How well do first-principles methods describe TiSe2 (P-3m1)?

### Cohesive energy
| source | value | notes |
|---|---|---|
| PBE | 4.63 eV/atom | calculated |
| lab | 4.49 eV per atom | heats of formation |

### Density
| source | value | notes |
|---|---|---|
| PBE | 4.68 g/cm³ | calculated |
| lab | 5.26 g/cm³ | hexagonal |

### Volume
| source | value | notes |
|---|---|---|
| PBE | 24.35 Å³/atom | calculated |
| lab | 21.80 Å³/atom | diffraction |

### Band gap
| source | value | notes |
|---|---|---|
| PBE | 0.00 eV | calculated |
| lab | 0.07 eV | - |
| lab | 0.08 eV | 1T, normal state (1x1x1), 300 K, ARPES |
| lab | 0.08 eV | 1T, normal (undistorted) phase, single crystal, ARPES |